* Ca2TiGeO6 in P4/m: HSE06 calculated lowest direct bandgap 4.85 eV, crystallographic density Dx 4.59 g/cm3, signed distance to the hull of all other phases (positive above) 58 meV per atom
* CsRbAgF6 in I-4m2: r2SCANh mean atomic volume 19 Å³/atom
* Sr3MnO5 in P4/mmm: r2SCAN+U magnetic moment 0.0 μB/atom
* Y4Cu3Ga2Ge3 in P-6m2: PBE calculated VBM–CBM gap 0.0 eV
* Hg3(AsF6)2 in C2/m: r2SCAN+D4 magnetic moment 0.0 μB/atom
* Ag2HgI4 in I-4: HSE06 calculated lowest direct bandgap 2.20 eV [measured: Ag2HgI4 (I-4): band gap = 2.45 eV (nanostructure, diffuse reflectance)]
* Cs2LiAsO4 in Cmc21: r2SCAN mean atomic volume 19 Å³/atom [measured: volume = 18.69 Å³/atom (diffraction)]
* cadmium(II) telluride in P4/nmm: r2SCAN+rVV10 magnetic moment 0.0 μB/atom